First-principles data

- hexagonal RhTe in P63/mmc: PET-OMAD-S (machine-learned potential) G_Hill 36.73 GPa, polycrystalline Young's modulus (Hill) 101.0 GPa, elastic modulus C11 179.6 GPa, elastic modulus C12 115.4 GPa, elastic modulus C13 103.0 GPa, elastic modulus C33 210.5 GPa
- rock-salt RbBr: DFT (PBEsol) G_Hill 6.96 GPa, polycrystalline Young's modulus (Hill) 17.90 GPa, elastic modulus C11 33.70 GPa, elastic modulus C12 4.16 GPa, elastic modulus C44 3.97 GPa [lab value: shear modulus = 6.46 GPa (NaCl structure, polycrystal, 298 K, Voigt-Reuss-Hill average of single-crystal constants, from single-crystal elastic constants), Young's modulus = 17 GPa (polycrystal, 298 K), C11 = 31.52 GPa (cubic, single crystal, 300 K), C12 = 4.9 GPa (NaCl structure, 298 K, adiabatic), C44 = 3.9 GPa (rock-salt, single crystal, 300 K)]
- CsI in Fm-3m: PET-OMAD-S (machine-learned potential) G_Hill 3.77 GPa, polycrystalline Young's modulus (Hill) 9.94 GPa, elastic modulus C11 22.33 GPa, elastic modulus C12 2.64 GPa, elastic modulus C44 1.72 GPa, ω_max(Γ) of the simulation cell 60.04 cm^-1 [lab value: CsI (CsCl type, Pm-3m): shear modulus = 7.3 GPa; CsI (cubic, Pm-3m): Young's modulus = 18 GPa (polycrystal, 293 K)]
- cubic NaZn2 in Fd-3m: PET-OMAD-S (machine-learned potential) G_Hill 22.43 GPa, polycrystalline Young's modulus (Hill) 56.67 GPa, elastic modulus C11 66.24 GPa, elastic modulus C12 26.67 GPa, elastic modulus C44 24.40 GPa, Poisson's ratio νH in the Hill approximation 0.263
- MgZnO2 in R-3m, +3% biaxial strain in the (0001) plane: DFT (PBEsol) G_Hill 70.16 GPa, polycrystalline Young's modulus (Hill) 181.1 GPa, elastic modulus C11 261.9 GPa, elastic modulus C12 85.40 GPa, elastic modulus C13 82.67 GPa
- rhombohedral ScInN2 in R-3m: PET-OMat-S (machine-learned potential) G_Hill 94.38 GPa, polycrystalline Young's modulus (Hill) 240.3 GPa, elastic modulus C11 342.0 GPa, elastic modulus C12 107.1 GPa, elastic modulus C13 92.45 GPa, elastic modulus C33 320.2 GPa
- hexagonal TiWRuC in P-6m2: PET-OMAD-S (machine-learned potential) G_Hill 93.05 GPa, polycrystalline Young's modulus (Hill) 249.6 GPa, elastic modulus C11 448.0 GPa, elastic modulus C12 156.4 GPa, elastic modulus C13 169.8 GPa, elastic modulus C33 469.6 GPa
- tetragonal Sc2SeN in P4/mmm: DFT (PBEsol) G_Hill 88.22 GPa, polycrystalline Young's modulus (Hill) 215.1 GPa, ω_max(Γ) of the simulation cell 425.1 cm^-1, Poisson's ratio νH in the Hill approximation 0.219, longitudinal sound speed in the polycrystalline material 7.085 km s⁻¹, vt (polycrystal) 4.249 km s⁻¹
- tetragonal NbAs in I41md, under 2.5 GPa: DFT (PBEsol) G_Hill 98.08 GPa, polycrystalline Young's modulus (Hill) 250.8 GPa, elastic modulus C11 305.4 GPa, elastic modulus C12 166.3 GPa, elastic modulus C13 131.9 GPa, elastic modulus C33 246.5 GPa
- WC-type MoP, under 2 GPa: PET-OMAD-S (machine-learned potential) G_Hill 115.6 GPa, polycrystalline Young's modulus (Hill) 296.6 GPa, elastic modulus C11 313.8 GPa, elastic modulus C12 134.2 GPa, elastic modulus C13 193.2 GPa, elastic modulus C33 441.2 GPa
- WSiN2 in P3m1: PET-OMAD-S (machine-learned potential) G_Hill 136.1 GPa, polycrystalline Young's modulus (Hill) 350.1 GPa, elastic modulus C11 494.4 GPa, elastic modulus C12 226.7 GPa, elastic modulus C13 139.0 GPa, elastic modulus C33 467.4 GPa
- AlB2-type VB2, under 5 GPa: PET-OMAD-S (machine-learned potential) G_Hill 240.7 GPa, polycrystalline Young's modulus (Hill) 562.7 GPa, elastic modulus C11 657.0 GPa, elastic modulus C12 125.2 GPa, elastic modulus C13 135.7 GPa, elastic modulus C33 468.9 GPa [lab value: VB2 (P6/mmm) at ambient pressure: Young's modulus = 510 GPa]
- rock-salt NaF in Fm-3m: DFT (PBE) G_Hill 30.13 GPa, polycrystalline Young's modulus (Hill) 74.17 GPa, elastic modulus C11 93.57 GPa, elastic modulus C12 22.09 GPa, elastic modulus C44 26.88 GPa [lab value: shear modulus = 31.4 GPa (298 K, ultrasonic pulse superposition), Young's modulus = 79.01 GPa (single crystal), C11 = 97 GPa (NaCl type, single crystal, 300 K), C12 = 24.6 GPa (at 300 K, on a single crystal), C44 = 28.1 GPa (rocksalt)]
- antifluorite Rb2S in Fm-3m, +0.75% uniaxial strain along [001]: DFT (PBEsol) G_Hill 8.07 GPa, polycrystalline Young's modulus (Hill) 21.06 GPa, strain energy 0.017 meV atom⁻¹, uniaxial stress (tension positive) 0.194 GPa, Poisson's ratio νH in the Hill approximation 0.306
- GaBAsSb in R3m, +1.6% biaxial strain in the (0001) plane: DFT (PBEsol) G_Hill 56.08 GPa, polycrystalline Young's modulus (Hill) 134.2 GPa, elastic modulus C11 151.8 GPa, elastic modulus C12 32.47 GPa, elastic modulus C13 28.98 GPa
- trigonal Mg3Sb2 in P-3m1: DFT (PBEsol) G_Hill 18.34 GPa, polycrystalline Young's modulus (Hill) 48.49 GPa, elastic modulus C11 76.57 GPa, elastic modulus C12 40.08 GPa, elastic modulus C13 23.60 GPa, elastic modulus C33 82.24 GPa [lab value: shear modulus = 15.7 GPa (resonant ultrasound spectroscopy), Young's modulus = 41 GPa (approximate value)]